DFT (PBEsol) predicts that Sc3HfCu2 in P4/mmm has a volume of 18 Å³ per atom. DFT (PBEsol) predicts that LaNi3Cu2 in P6/mmm (-1.2% (0001) biaxial strain) has a volume of 14 Å³ per atom. r2SCAN meta-GGA gives CsNaZnO2 in C2/c a volume of 17 Å³ per atom. PET-MAD-S 1.6 (machine-learned potential) gives Ga3AlBAs5 in Imm2 a volume of 21 Å³ per atom. When unstrained AlN (P63mc) is measured, the volume is 10.43 Å³/atom (diffraction). DFT-LDA gives aluminium nitride (AlN) (-0.75% (11-20) biaxial strain) a volume of 10 Å³ per atom. SevenNet-l3i5 (machine-learned potential) predicts that Li6SbO5I in F-43m has a volume of 13 Å³ per atom. HISS predicts that In3Ga2As4Sb in R3m (at 4.5 GPa) has a volume of 25 Å³ per atom. DFT-LDA predicts that MgCu2GeTe4 in I-42m (at 6 gigapascals) has a volume of 25 Å³ per atom. HSEsol+SOC predicts that Hf2ZrRh in P4/mmm (uniaxially strained by -0.8% along [110]) has a volume of 19 Å³ per atom. HSE06 hybrid DFT predicts that Au2SbTe in Amm2 has a volume of 25 Å³ per atom. HISS predicts that Ta3Rh5 in Cmmm has a volume of 15 Å³ per atom. r2SCAN meta-GGA predicts that HfPtCu4 in F-43m has a volume of 13 Å³ per atom. In experiments on TaPd3 (I4/mmm), the volume is 15.01 Å³/atom (diffraction). EAM (force field) predicts that D022 TaPd3 in I4/mmm has a volume of 16 Å³ per atom. In the lab, SiC (R3m) shows a volume of 10.33 Å³/atom (diffraction). GFN1-xTB (tight binding) predicts that carborundum (SiC) in P4_2/mnm has a volume of 12 Å³ per atom. PET-OMat-S (machine-learned potential) predicts that CsCu4S3 in P4/mmm has a volume of 19 Å³ per atom. mBEEF predicts that BaRh3B2 in P6/mmm (+1% (0001) biaxial strain) has a volume of 14 Å³ per atom.